Computed values

double perovskite IrGd2MgO6 by PBE+U -> a-axis length 5.394 Å, lattice constant b 5.759 Å, lattice parameter c 9.410 Å, β (conventional cell) 124.5 degrees
NiCo2Fe3 (P4/mmm, #123), +1% biaxial strain in the (100) plane, other dimensions held by EAM (force field) -> energy relative to the unstrained structure 2.420 meV/atom, average of the two in-plane principal stresses (tension taken as positive) 3.336 GPa
Cd2SrAs2 (P-3m1, #164) by DFT-PBEsol (remark: without LO-TO splitting) -> ω_max(Γ) 170 cm⁻¹
SnSi3Se8 (P-4, #81) by DFT (LDA) -> CBM effective mass 0.29 m_e
GaInPAs (R3m, #160) by MACE-MPA-0 (machine-learned potential) -> mean atomic volume 25.3 A^3/atom
MnP-type platinum monogermanide, +1% biaxial strain in the (001) plane by DFT-PBEsol -> DOS within ~0.2 eV of EF 0.250 states/eV per atom, energy relative to the unstrained structure 2.264 meV/atom, average of the two in-plane principal stresses (tension taken as positive) 2.263 GPa
Si4CSn3 (Pm, #6), at 2 GPa by DFT-r2SCAN -> longest Si bond length in the first coordination shell 2.574 Å, volumetric strain -2.354 %
ZrWS3Se (P3m1, #156) by PW91 -> DOS within ~0.2 eV of EF 0.279 states/eV per atom
HfZr2SiO8 (Cmm2, #35) by DFT-PBE -> lowest zone-centre optic mode frequency (negative when imaginary) -28.38 cm⁻¹, average electronic part of the relative permittivity 4.808, direction-averaged n(0) 2.193
zinc-blende ZnTe, +1% biaxial strain in the (001) plane by MACE-MPA-0 (machine-learned potential) (remark: without LO-TO splitting) -> ω_max(Γ) 164 cm⁻¹ [lab value: unstrained ZnTe (zinc blende, F-43m): highest zone-centre phonon 177 cm⁻¹ (single crystal, 300 K, off-resonance Raman)]
K2TaSbO6 (Fm-3m) by MACE-MPA-0 (machine-learned potential) -> Voigt–Reuss–Hill shear modulus 111.0 GPa, E_Hill 267.5 GPa, C11 328.8 GPa, C12 62.55 GPa, C44 98.23 GPa, Poisson's ratio (Hill) 0.205
Al5InP3As3 (Cm, #8) by PBE0@PBE -> calculated VBM–CBM gap 2.57 eV
ScAlO3 (Pm-3m, #221) by DFT-PBEsol -> direction-averaged hole mass mh (harmonic mean) 0.633 m_e, Voigt–Reuss–Hill shear modulus 138.2 GPa, E_Hill 341.3 GPa, C11 416.7 GPa, C12 112.8 GPa [lab value: ScAlO3 (perovskite, Pnma): shear modulus 140 GPa (isotropic aggregate value)]
Bi4SeS5, atomically thin sheet by r2SCAN+D3(BJ) -> E_form -0.38 eV atom⁻¹
PbAuYMg (F-43m, #216) by PW91 (remark: doubtful: it includes the strain energy of another functional's geometry) -> E_form -0.56 eV atom⁻¹
TiMg2GeO6 (R3, #146), -1% biaxial strain in the (0001) plane by DFT-HSE06 -> calculated VBM–CBM gap 5.15 eV
NiCoFe2 (P2/m, #10) by DFT (LDA) -> DOS within ~0.2 eV of EF 1.163 states/eV per atom, average band velocity magnitude at EF 2.419 10⁵ m/s, spin polarization near EF -48.36 %, largest atomic spin magnetic moment 2.396 Bohr magnetons
chalcopyrite copper indium selenide (I-42d, #122) by DFT-r2SCAN -> mean atomic volume 24.6 A^3/atom [lab value: volume 24.30 Å³/atom (293 K, diffraction)]
AlGa2YN4 (Pm, #6) by PET-OMAD-S+D3(BJ) (machine-learned potential) -> E_form -1.03 eV atom⁻¹
ZnCdSSe (P3m1, #156), +1% biaxial strain in the (0001) plane by DFT-PBE (remark: without LO-TO splitting) -> ω_max(Γ) 262 cm⁻¹
GaInS2 (P-6m2, #187) by DFT (LDA) -> calculated VBM–CBM gap 0.90 eV
PdAuSn8 (C222) by MACE-MPA-0 (machine-learned potential) -> mean atomic volume 25.4 A^3/atom
VLuNaO4 (I4mm, #107) by DFT-PBE -> magnetization M 0.12 μB per atom
Sr2HfTiO6 (Amm2), -0.75% biaxial strain in the (001) plane by DFT (LDA) -> CBM effective mass 1.79 m_e
NbSSe, atomically thin sheet by DFT-r2SCAN -> DOS within ~0.2 eV of EF 0.920 states/eV per atom, mean in-plane stiffness (2D Young's modulus) 90.41 N/m
CaCl2 (calcium dichloride) (Fm-3m, #225) by DFT-PBE -> E_form -2.40 eV atom⁻¹ [lab value: CaCl2 (Pnnm): formation enthalpy -795 kJ/mol (standard enthalpy, from Born-Haber cycle data)]
TaPI (P-6m2), P-6m2 order with 30% unlike pairs by r2SCAN+rVV10 -> DOS within ~0.4 eV of EF 0.599 states/eV per atom
InYN2 (P3m1, #156) by DFT-HSE06 (remark: doubtful: it includes the strain energy of another functional's geometry) -> energy per atom referenced to the P-3m1 atomic arrangement -10.31 meV/atom
β-trisilicon tetranitride, +1.5% biaxial strain in the (0001) plane, other dimensions held by DFT-PBE -> calculated smallest direct gap 4.467 eV [lab value: unstrained Si3N4 (c (cubic), Fd-3m): band gap 4.8 eV]
GaAlN2 (Pmn21), +1.5% biaxial strain in the (100) plane by DFT-PBEsol -> a-axis length 3.119 Å, lattice constant b 5.531 Å, lattice parameter c 5.169 Å, mass per unit volume 4.645 g/cm3, ⟨dNN⟩ 1.915 Å, minimum first-shell coordination distance d_min of N 1.903 Å
MoCrLi12N8 (P-4m2, #115) by DFT-PBEsol -> E_form -0.80 eV atom⁻¹
Ni3Pt3FeTi (P-4m2, #115), on the lattice of CoFePt3Ni3 by DFT-PBEsol -> magnetization M 0.66 μB per atom